First-principles data

With LDA, we obtain for CuCoRhW (F-43m) (remark: doubtful) a net moment of 0.0 μB/atom. Calculations on TaW4Mo5 (P4/mmm) with PBEsol (remark: doubtful: the k-mesh, or the interpolation on it, may be too coarse) yield a density of states within about 0.2 eV of the Fermi level of 0.607 states/eV per atom. Calculations on Ni3Ta (Pmmn) (biaxially strained by -0.5% in the (001) plane) with EAM (force field) yield an energy relative to the unstrained cell of 0.620 meV/atom and a mean in-plane stress, positive in tension of -1.669 GPa. Calculations on BaCu3O4 (Cmmm) (+0.75% uniaxial strain along [001]) with LDA (remark: doubtful) yield a largest spin moment on one atom of 0.000 μB. With r2SCAN, we obtain for Hg5Zn2Se3Te4 (R3m) a density of 7.212 g/cm³, a mean distance to the nearest neighbour of 2.671 Å, a lattice constant a of 4.438 Å, a lattice constant c of 76.16 Å and a mean distance from the Hg site to its 4 nearest neighbours of 2.748 Å. Calculations on YLiBr4 (P2/m) with PET-OMAD-S+D3(BJ) (machine-learned potential) yield an energy of formation of -2.0 eV/atom. With HSE06, we obtain for HfTa (Pm-3m) (-0.75% biaxial strain in the (001) plane) a volume of 20 Å³/atom. Calculations on ScBiO4 (Cmmm) (at 2 GPa) with DSH yield a calculated band gap of 2.9 eV. With rVV10, we obtain for C4H10N2O4 (P2_12_12_1) (biaxially strained by -1.5% in the (001) plane) a mean electron mass of 3.44 m_e. With BEEF-vdW, we obtain for Co2Fe2Mn3 (R3m) (biaxially strained by +0.5% in the (0001) plane) a density of states within about 0.2 eV of the Fermi level of 1.560 states/eV per atom. Calculations on TlCsSe (P4/nmm) with rMS-RPBEl (remark: doubtful) yield a mean electron mass of 0.46 m_e. Calculations on Mn2Co3In (Cmmm) with PBEsol yield a density of states within about 0.2 eV of the Fermi level of 0.648 states/eV per atom, a spin polarisation near the Fermi level of 56.41 % and a largest spin moment on one atom of 2.766 μB. With vdW-DF-C09, we obtain for Au2KP (I-42d) (biaxially strained by +0.75% in the (001) plane) a mean electron mass of 0.17 m_e. Calculations on Sn3Ti5 (P6_3/mcm) with SOGGA yield a volume of 18 Å³/atom. Experiment gives it a volume of 19.13 Å³/atom (diffraction). With PBEsol, we obtain for B6PBi3Sb2 (P3m1) (+2.4% strain along the [1-100] axis, no transverse cell relaxation) an energy relative to the unstrained cell of 6.031 meV/atom and a uniaxial stress, positive in tension of 4.517 GPa. With HSE06+D3(BJ), we obtain for gamma-SeO2 (Pmc21) (+1.8% shear strain between [001] and [100]) a calculated smallest direct gap of 5.262 eV. Calculations on Ga3Al2PSb4 (R3m) with PBEsol yield a volume of 27 Å³/atom. With MS2, we obtain for zinc silicon phosphide (ZnSiP2) (Pna2_1) a calculated smallest direct gap of 1.875 eV. Measurements on ZnSiP2 (I-42d) find a smallest direct gap of 3.03 eV (80 K, thermoreflection). With LDA, we obtain for Ba2AgAuIn (Imm2) (+1.2% uniaxial strain along [010]) a density of states within about 0.2 eV of the Fermi level of 0.684 states/eV per atom. Calculations on FeSc3O6 (Cmc2_1) (opposite spins on successive (001) layers) with r2SCAN yield a volume of 11 Å³/atom. Calculations on CuMnHf4 (P4/mmm) with r2SCAN (remark: doubtful: the run may have ended in a false, metastable or unconverged electronic or spin state) yield a density of states within about 0.2 eV of the Fermi level of 1.179 states/eV per atom and a largest spin moment on one atom of 0.002 μB. Calculations on C14H12N2S4 (P-1) with HSE06+D3(BJ) yield a calculated band gap of 1.6 eV. With PBEsol, we obtain for SrPb3Zr2S4Te4 (Amm2) (remark: doubtful: the gap is so narrow that the bands may be inverted) a hole mass (harmonic mean over directions) of 0.446 m_e. With MACE-MPA-0+D3(BJ) (machine-learned potential), we obtain for InCuSrS3 (Cmcm) ([001] axis strained uniaxially by -1.5%) a volume of 20 Å³/atom.